Experimentally, Cu2ZnSnS4 (I-4) has a formation enthalpy of -467.6 kJ/mol. Calculations on CZTS [Pmc21, #26] with r2SCAN-L (remark: doubtful: it includes the strain energy of another functional's geometry) yield a heat of formation of -0.5 eV atom⁻¹.
Calculations on the (110) face of Sr2AgZn [P4/mmm, #123] (10.9 Å film) with HSE06 hybrid DFT (remark: doubtful: it includes the strain energy of another functional's geometry) yield a surface energy of 0.5 J m-2.
Calculations on the (010) face of SnGeSeTe [Cc, #9] (8.4 Å film) with HSE06 hybrid DFT yield a calculated E_gap of 1.0 eV.
Calculations on the (10-11) face of SrLa2 [P-3m1, #164] (18.6 Å film) with r2SCAN meta-GGA yield a surface energy of 0.6 J m-2.
Calculations on As_{P} in SnPS3 [P21/c, #14] (1 in 8) with r2SCAN meta-GGA yield a mean dopant-site bond length (CN = 4) of 2.213 angstrom.
With r2SCAN meta-GGA, we obtain for Cu_{Ta} in tantalum diboride [P-3m1, #164] (1 in 18) a DOS within ~0.4 eV of EF of 0.275 states/eV per atom.
Calculations on Ti3RhZn2 [P4mm, #99] with SCAN+rVV10 yield a DOS within ~0.4 eV of EF of 0.640 states/eV per atom.
Calculations on Zr2CSi [Pmn21, #31] with TM yield a DOS within ~0.2 eV of EF of 0.332 states/eV per atom.
Calculations on Ta3V3CrGa [R3, #146] with GGA-PBEsol yield a DOS within ~0.4 eV of EF of 0.998 states/eV per atom, an arithmetic mean of the Voigt and Reuss shear moduli of 82.84 GPa, a Hill-averaged Young's modulus of 218.6 GPa, a highest Γ-point phonon frequency of the simulation cell of 326.2 cm-1, a ΔH_mix relative to V6CrGa (Pm-3) and Ta6CrGa (Pm-3) of 28.96 meV per atom and a Poisson's ratio (Hill) of 0.319.
Calculations on Ga_{In} in Au5In [P4/mmm, #123] (1 in 4) with r2SCAN meta-GGA yield a lattice parameter along the a axis of 3.621 angstrom, a unit-cell parameter c of 8.400 angstrom, a mean dopant-site bond length (CN = 10) of 2.861 angstrom and a volumetric strain based on volume per atom of -0.599 %.
Calculations on Hf3Zr3GaBi2 [P-62m, #189] with LAK (remark: doubtful: it includes the strain energy of another functional's geometry) yield a heat of formation of -0.4 eV atom⁻¹.
Calculations on the (100) surface of YInO3 [Pnma] (5.8 Å film) with r2SCAN meta-GGA yield an E_vac − E_VBM of 5.9 eV.